Calculated properties

We ran DFT (PBE) on SbTe<sub>3</sub> (space group R3m) (at 4 GPa) and found that its near-Fermi-level density of states (DOS, window half-width ≈ 0.2 eV) is 0.615 states/eV per atom and its average band velocity magnitude at E<sub>F</sub> is 8.223 10⁵ m/s.
When SiGe (space group P6<sub>3</sub>/mmc) is calculated with DFT (PBEsol), the bulk modulus is 83 GPa.
When the tungsten phosphide WP (space group P-6m2) is calculated with DFT (PBE), the bulk modulus is 242 GPa.
We ran DFT (PBE) on the chromium molybdenum boride CrMoB<sub>4</sub> (space group P-6m2) (at the lattice parameters of WMoB<sub>4</sub>) and found that its ⟨d<sub>NN</sub>⟩ is 1.938 Å and its average of the 10 shortest interatomic distances from the Cr site is 2.290 Å.
When tetragonal SrC2 (space group I4/mmm) (+1% uniaxial strain along [001]) is calculated with DFT (PBE), the a-axis length is 4.112 Å, the c lattice constant is 6.874 Å, the crystal density is 3.190 g/cm3, the ⟨d<sub>NN</sub>⟩ is 1.777 Å, the minimum first-shell distance around C is 1.263 Å and the longest C bond length in the first coordination shell is 1.263 Å. Experimentally, unstrained SrC2 (CaC2 type, I4/mmm) has a = 4.12, c = 6.72 Å. Experimentally, unstrained SrC2 (tetragonal, I4/mmm) has a density of 3.2 g/cm³.
We ran PBE0@PBE on In<sub>8</sub>GeSiO<sub>16</sub> (space group P-1) (at 6 GPa) and found that its theoretical direct gap E<sub>g</sub>,dir is 3.656 eV.
We ran PBE+U on the bismuth iron gallium oxide Bi<sub>2</sub>FeGaO<sub>6</sub> (space group R3) and found that its CBM effective mass is 2.16 m_e.
We ran rigid-ion Morse (force field) on the gadolinium scandium oxide GdScO<sub>3</sub> (space group Pnma) (ε<sub>biax</sub> = +2% in the (001) plane) and found that its volume is 13.0 A^3/atom. When unstrained GdScO3 (Pnma) is measured, the volume is 12.47 Å³/atom (diffraction).